| crystal | symmetry | case | lab value | theory | remark | result |
|---|---|---|---|---|---|---|
| CdHfF6 | Fm-3m | - | - | GGA-PBEsol | without LO-TO splitting | highest phonon wavenumber at q = 0 (without LO–TO splitting) 646 cm⁻¹ |
| CsHgBiBr3Cl3 | P1 | - | - | r²SCAN | - | wavenumber of the lowest-lying optical phonon at the Brillouin zone centre (negative if imaginary) 17.35 cm⁻¹; one-third of the trace of the high-frequency dielectric tensor 3.104; mean long-wavelength refractive index 1.762 |
| KLiGa2S4 | I-4 | - | - | r2SCAN+D3(BJ) | doubtful: it includes the strain energy of another functional's geometry | E_form -1.2 eV per atom |
| Be2Au | Fd-3m | - | - | LDA | - | DOS near EF (about ±0.2 eV) 0.126 states/eV per atom |
| Sr2SbSnP | P21/m | - | - | GW (G0W0@r2SCAN) | - | theoretical Eg^dir 1.431 eV |
| Lu6As2PSb3 | C2/m | - | - | r²SCAN | - | bulk modulus 77 GPa |
| B19 MoRh | - | +1.2% [010] uniaxial strain | - | HSE | - | DOS near EF (about ±0.2 eV) 0.611 states/eV per atom; average Fermi velocity 6.192 10⁵ m/s; E(ε) − E(0) 3.260 meV per atom; uniaxial stress (+ tensile, − compressive) 5.963 GPa |
| B11 TiCu | - | (100) biaxial strain, ε = +1.2% | unstrained TiCu (P4/nmm): volume 14.22 Å³/atom (diffraction) | r²SCAN | - | mean atomic volume 14 Å³/atom |
| ZrAlGa2 | P4/mmm | - | - | HSE | - | DOS near EF (about ±0.2 eV) 0.416 states/eV per atom; average Fermi velocity 7.786 10⁵ m/s |
| FeSi | Pm-3m | +2% biaxial strain in the (111) plane | - | N12-SX | - | mean atomic volume 10 Å³/atom |
| GaAl4Sb3As2 | R3m | - | - | MACE-MPA-0 (machine-learned potential) | - | wavenumber of the lowest-lying optical phonon at the Brillouin zone centre (negative if imaginary) 38.02 cm⁻¹ |
| Ta6Cu3Ag | Amm2 | - | - | HSE | - | E_form 0.1 eV per atom |
| K2Li2SeTe | P4mm | +2.4% [110] uniaxial strain | - | LDA | - | mean atomic volume 25 Å³/atom |
| ZrSn2Se6 | C2/m | - | - | r2SCAN+D3(BJ) | - | mean atomic volume 26 Å³/atom |
| Sn3HfO8 | P-4m2 | at 2.5 gigapascals | - | HSE | - | lattice parameter a 3.957 Å; c-axis length 10.35 Å; calculated density 6.789 g/cm³; mean nearest-neighbor separation 2.040 Å; mean distance between the hafnium site and the 6 closest atoms 2.079 Å |
| Ir5Ni | P4/mmm | +2% biaxial strain in the (110) plane | - | vdW-DF | - | mean atomic volume 15 Å³/atom |
| Rh7In | Fm-3m | - | - | PET-OMat-S (machine-learned potential) | without LO-TO splitting | highest phonon wavenumber at q = 0 (without LO–TO splitting) 247 cm⁻¹ |
| KBiSe2 | R3m | - | - | GGA-PBEsol | - | elastic stiffness c13 20.50 GPa; elastic stiffness c33 60.53 GPa; elastic stiffness c44 18.24 GPa; Poisson's ratio (Voigt–Reuss–Hill average) 0.272; vL (polycrystal) 3.260 km s⁻¹; isotropic aggregate VS 1.825 km s⁻¹ |
| TlSe-type InGaTe2 | - | (110) biaxial strain, ε = +2% | - | r²SCAN | - | theoretical Eg^dir 0.181 eV |
| OsO2 | P42/mnm | +5.4% shear strain between [110] and [001] | - | GGA-PBEsol | - | Drude plasma energy ħω_p averaged over directions 3.414 eV; ⟨ρλ⟩ (orientational average) 14.46 10⁻¹⁶ Ω m²; E(ε) − E(0) 10.13 meV per atom; shear stress 5.670 GPa |
| V2Mn | I4/mmm | (110) biaxial strain, ε = -0.5% | - | PET-OMat-S (machine-learned potential) | - | E(ε) − E(0) 0.636 meV per atom; avg. in-plane stress (+ = tension) -1.631 GPa |
| PdAuCuSn2 | P3m1 | - | - | HSE | without LO-TO splitting | highest phonon wavenumber at q = 0 (without LO–TO splitting) 195 cm⁻¹ |
| In4Al2AsSb5 | P3m1 | - | - | HSE | - | theoretical bandgap energy 0.3 eV |
| CsLiAuBi | Ama2 | - | - | GAM | doubtful: the gap is so narrow that the bands may be inverted | hole effective mass (harmonic mean over directions) 0.134 m₀ |